Cd2Co9Gd (R-3m) | PBE+U | largest spin moment on one atom 7.040 μB
Co5O8 (F-43m) | optB88-vdW | largest spin moment on one atom 2.558 μB
F4Hg2Ni (Imma) | r²SCAN | largest spin moment on one atom 1.750 μB
La3Ni2O7 (Cmcm) | r²SCAN | largest spin moment on one atom 1.360 μB [measured: ordered moment 0.66 μB (powder, for Ni, 4 K, muon spin rotation)]
Cs2F6LiMo (Fm-3m) | GGA-PBE | largest spin moment on one atom 1.683 μB
NbO4Ru (Cmmm), +1.6% strain along [100], no Poisson relaxation | HSEsol | largest spin moment on one atom 0.734 μB
CrFeO3 (R32), +2.25% (11-20) biaxial strain, out-of-plane dimension fixed | GGA-PBE | largest spin moment on one atom 3.530 μB | energy relative to the unstrained cell 12.78 meV/atom | mean in-plane stress, positive in tension 9.053 GPa
CrK2O6Pd3 (R-3m) | r²SCAN | largest spin moment on one atom 2.770 μB
As4K7Mn (Pmn2_1) | GGA-PBE | largest spin moment on one atom 2.520 μB
CaF5Mn (C2/c) | PBE+U | largest spin moment on one atom 3.810 μB
nickel tungstate (P2/c), AFM, alternating (001) planes | PBE+U | largest spin moment on one atom 1.704 μB [measured: NiWO4 (P2/c): ordered moment 2.25 μB (for Ni, by neutron diffraction, on a single crystal)]
B6GdLu4Ni19 (P6/mmm) | PBE+U | largest spin moment on one atom 6.890 μB